First-principles data

## AuBe5-type ZrNi5
r²SCAN results
spin moment at the Zr site: 0.11 μB
spin moment at the Ni site: 0.70 μB

## L12 Zr3Al
HSEsol results
spin moment at the Zr site: 0.00 μB

## ZrAu2 (space group I4/mmm, tetragonal)
optB88-vdW results
spin moment at the Zr site: 0.00 μB

## C15 ZrZn2 (space group Fd-3m, cubic)
optB86b-vdW results
spin moment at the Zr site: 0.50 μB

## C15 ZrFe2 (space group Fd-3m, cubic)
BLYP results
spin moment at the Zr site: 0.40 μB
spin moment at the Fe site: 1.89 μB
measured: ordered moment -0.32 μB (single crystal, for Zr, 4.2 K, polarized and unpolarized neutron diffraction), ordered moment 2.11 μB (single crystal, for Fe, 4.2 K, polarized and unpolarized neutron diffraction)

## zirconium trichloride (space group P6_3/mcm, hexagonal)
PBE0 results
spin moment at the Zr site: 0.27 μB

## B2 ZrCo (space group Pm-3m)
vdW-DF3-opt2 results
spin moment at the Zr site: 0.00 μB
spin moment at the Co site: 0.52 μB

## Zr2Co (space group I4/mcm, tetragonal)
PBE0 results
spin moment at the Zr site: 0.11 μB
spin moment at the Co site: 1.67 μB